Simulation summary

At the r2SCAN meta-GGA level, GaAl2As3 (I-4m2, tetragonal) (biaxially strained by +2% in the (001) plane, cell otherwise fixed) shows a calculated direct gap Eg,dir of 1.265 eV.
At the GLLB-SC level, wurtzite aluminium phosphide shows a calculated direct gap Eg,dir of 3.926 eV. In experiments on AlP (F-43m), the smallest direct gap is 3.55 eV (300 K).
According to GW (G0W0@LDA), tetragonal BaTiO3 (P4mm) has a calculated direct gap Eg,dir of 3.812 eV. Experiment gives it a smallest direct gap of 3.05 eV (tetragonal, single crystal, 298 K, from k^2 extrapolation, optical absorption edge).
At the DFT (PBE) level, Sr2H3I (P-3m1, trigonal) (+1% [1-100] uniaxial strain) shows a calculated direct gap Eg,dir of 2.633 eV.
According to PBE+D3, Cd2Hg2S3Se (Pmm2) (remark: doubtful: the gap is so narrow that the bands may be crossed or inverted) has a calculated direct gap Eg,dir of 0.144 eV.
According to revPBE+D3(BJ), InGaN2 (R3m) has a calculated direct gap Eg,dir of 0.249 eV. In the lab, In0.5Ga0.5N (alloy, wurtzite, P63mc) shows a band gap of 1.75 eV (film, 295 K, optical absorption).
At the DFT-LDA level, ordered In0.25Ga0.25Al0.5N (P-42m, tetragonal) (+1.6% [001] uniaxial strain) shows a calculated direct gap Eg,dir of 1.922 eV.
According to PBE+D3(BJ), ordered SnS1.5Te0.5 (C2, monoclinic) has a calculated direct gap Eg,dir of 1.564 eV.
At the HSE03 level, a two-dimensional crystal of InSbSeTe2 shows a calculated direct gap Eg,dir of 1.020 eV.
According to WC, ordered ZnS0.5Se0.5 (P-4m2, tetragonal) (-1.5% [100] uniaxial strain) has a calculated direct gap Eg,dir of 1.458 eV.
According to HSE06@PBE, CsRb3H4 (Pm-3m) (+0.75% uniaxial strain along [110]) has a calculated direct gap Eg,dir of 3.366 eV.
At the GFN1-xTB (tight binding) level, a two-dimensional crystal of zirconium(IV) sulfide (both in-plane lattice constants changed by -0.75%) shows a calculated direct gap Eg,dir of 1.117 eV.
According to LAK, In2AlSb3 (P3m1, trigonal) (+2% [11-20] uniaxial strain) has a calculated direct gap Eg,dir of 0.288 eV.
At the DFT (PBE) level, PbTi2SnO6 (P4/mmm, tetragonal) shows a calculated direct gap Eg,dir of 1.249 eV.
According to HSE06@PBE, GeSi2O6 (C222, orthorhombic) (-0.8% [001] uniaxial strain) has a calculated direct gap Eg,dir of 6.424 eV.
According to HSE06 hybrid DFT, Ge2As2STe4 (R3m, rhombohedral) has a calculated direct gap Eg,dir of 0.643 eV.
At the DFT (PBEsol) level, ordered GeSe0.5Te0.5 (P3m1, trigonal) shows a calculated direct gap Eg,dir of 0.396 eV.
At the HSEsol level, ordered ScGa0.5Al0.5O3 (R3, rhombohedral) ((0001) plane strained biaxially by +1.5%) shows a calculated direct gap Eg,dir of 6.321 eV.
According to r2SCAN meta-GGA, a sheet of AsSbSeTe2 has a calculated direct gap Eg,dir of 0.940 eV.
At the PW91 level, CuGaW2O8 (P2) (-4.5% biaxial strain in the (001) plane) shows a calculated direct gap Eg,dir of 0.559 eV.
At the optB88-vdW level, Hf2ZrS5Se (P3m1, trigonal) ((0001) plane strained biaxially by -1.5%) shows a calculated direct gap Eg,dir of 1.057 eV.
According to HSE06 hybrid DFT, a two-dimensional crystal of NbMo2ReS8 (both in-plane lattice constants changed by +1%) has a calculated direct gap Eg,dir of 1.636 eV.
At the DFT (PBE) level, a two-dimensional crystal of PtZrTiS6 (both in-plane lattice constants changed by +0.75%) shows a calculated direct gap Eg,dir of 1.235 eV.
At the HSE06@PBE level, Si2As3PO14 (P1) (-2% biaxial strain in the (001) plane) shows a calculated direct gap Eg,dir of 4.922 eV.